Computed values

When Ni₂Cu (space group Fm3̄m) (at 20 GPa) is calculated with optB88-vdW, the calculated band gap Eg is 0.00 eV.

When SnSi2O6 (space group C222) is calculated with PBE+D3, the calculated band gap Eg is 3.37 eV.

We ran DFT-PBE on cubic SrTiO₃ (+0.5% isotropic strain within the (001) plane) and found that its calculated band gap Eg is 1.78 eV. When unstrained SrTiO3 (Pm-3m) is measured, the band gap is 3.2 eV (298 K).

We ran DFT (LDA) on Co2Cu3 (space group R-3m) (-3% biaxial strain in the (0001) plane) and found that its calculated band gap Eg is 0.00 eV.

We ran revTPSS on HgC₂Se₂ (space group Pc) and found that its calculated band gap Eg is 2.05 eV.

When YTaO₄ (space group P4̄m2) is calculated with revTPSS, the calculated band gap Eg is 2.38 eV. As measured, YTaO4 (phase not stated) has an optical gap of 5.0 eV (luminescence excitation spectrum).

We ran WC on AuAg₃ (space group P6̄m2) and found that its calculated band gap Eg is 0.00 eV.

When fluorite-type CoSi₂ (space group Fm3̄m) (at 10 GPa) is calculated with LDA (VWN), the calculated band gap Eg is 0.00 eV.

We ran PBE0 on Rb2SnCl6 (space group P4/mnc) (on the lattice of K2SnCl6) and found that its calculated band gap Eg is 4.45 eV. In the lab, unstrained Rb2SnCl6 (Fm-3m) shows an optical gap of 4.42 eV (powder, diffuse reflectance).

When ZrTiNi2Si4 (space group Pm) (+4.5% biaxial strain in the (010) plane, other dimensions held) is calculated with DFT (LDA), the calculated band gap Eg is 0.00 eV.

When NaCuAl2O4 (space group P-6m2) is calculated with LAK (remark: doubtful: so small a gap may close between the k-points), the calculated band gap Eg is 0.03 eV.

When CsRbPdIBr₅ (space group Imm2) is calculated with HSE06@PBE, the calculated band gap Eg is 1.09 eV.

When K2TaNbO6 (space group R3m) is calculated with DFT-PBEsol, the calculated band gap Eg is 2.19 eV. As measured, KTa0.5Nb0.5O3 (alloy) has a band gap of 3.6 eV.

We ran hybrid DFT (HSE06) on SnO₂ (space group P3₂21) and found that its calculated band gap Eg is 3.39 eV. Experimentally, SnO2 (P42/mnm) has a band gap of 3.6 eV (n-type).

We ran DFT-PBE on Zr₂SeTe₃ (space group P3m1) (+1.5% shear, axes [112̄0] and [0001]) and found that its calculated band gap Eg is 0.00 eV.

We ran DFT-PBE on ScInN₂ (space group C2/m) and found that its calculated band gap Eg is 1.44 eV.